{"compound": "CoZnO2", "space_group": "P-4m2, no. 115", "method": "rigid-ion Morse (force field)", "volume per atom [Å³ per atom]": 11.8}
{"compound": "Ba2LaSbO6", "space_group": "R-3, no. 148", "method": "r2SCAN", "remark": "doubtful", "electron effective mass m* [m_0]": 0.68}
{"compound": "Sn2Ge2STe3", "space_group": "Cm, no. 8", "system": "under biaxial strain of -2% in the (010) plane", "method": "PBE", "volume per atom [Å³ per atom]": 27.9}
{"compound": "B4 ZnO", "method": "rigid-ion Morse (force field)", "volume per atom [Å³ per atom]": 11.6, "lab value": "volume = 11.90 Å³/atom (298 K, diffraction)"}